Ti2N2ClBr (Pmm2), Te_Br center, 1 out of 4 by PBE+D3(BJ) (remark: doubtful: the moment doesn't fit the electron count, so bands are partly filled on this k-mesh) => calculated E_LUMO − E_HOMO 0.000 eV
lanthanum manganese antimonide La2MnSb4 (P-4m2), neutral V_Sb center (site 2 of 3), simulation box of 28 atoms by DFT-r2SCAN => density of states within about 0.4 eV of the Fermi energy 0.382 states/eV per atom, spin polarisation in the vicinity of the Fermi level -2.62 %, total magnetization of the cell 0.146 Bohr magnetons, maximum spin magnetic moment on a single atom 4.038 Bohr magnetons
Co6Cu (R-3m), (11-20) surface, 6.1 Å film by DFT-PBEsol => average nearest-neighbour interatomic distance 2.357 Å, height difference between the highest and lowest nuclei in the film 4.909 Å, separation of the closest pair of atoms 2.326 Å
Y3CdGaS7 (P63) by PET-MAD-S 1.6 (machine-learned potential) => cell volume per atom 21 Å³ per atom
rock-salt ScN(110) (Fm-3m), 14.2 Å slab by DFT-PBE => workfunction 3.2 eV
Li2TiO3 (C2/c) by revPBE (remark: doubtful: it includes the strain energy of another functional's geometry) => E_f -2.5 eV atom⁻¹ [lab value: Li2TiO3 (A): formation enthalpy = -1670.7 kJ/mol (298 K)]
wurtzite SiGe (P63mc) by DFT-PBEsol => elastic modulus C44 45.14 GPa, Poisson's ratio from the Hill-averaged bulk and shear moduli 0.215, longitudinal sound speed in the polycrystalline material 6.315 km/s, transverse acoustic velocity vT in polycrystalline form 3.803 km/s, Debye temperature derived from elastic moduli 452.2 K
zirconium ruthenium nickel silicide ZrRuNiSi2 (I-4m2), (100) facet, 7.7 Å slab by r2SCAN+rVV10 (remark: doubtful: it includes the strain energy of another functional's geometry) => surface energy per unit area 2.8 J m-2
cubic BAs (F-43m) by DFT-PBE => cell volume per atom 14 Å³ per atom [lab value: volume = 13.63 Å³/atom (diffraction)]
hafnium zirconium oxide HfZrO4 (I41/a), (110) facet, 3.6 Å slab by HSE06@PBE => calculated band gap 5.6 eV
LiB4Ge (Pmmm), neutral V_B center (site 2 of 2), simulation box of 24 atoms by DFT (LDA) => density of states within about 0.4 eV of the Fermi energy 0.220 states/eV per atom
CdMnS2 (R3m) by revPBE => calculated widest band gap in the vicinity of the Fermi level 0.838 eV, calculated E_LUMO − E_HOMO 0.838 eV [lab value: Mn0.5Cd0.5S (alloy): optical gap = 2.24 eV (powder, direct-gap plot, (αhν)^2, diffuse reflectance Tauc plot)]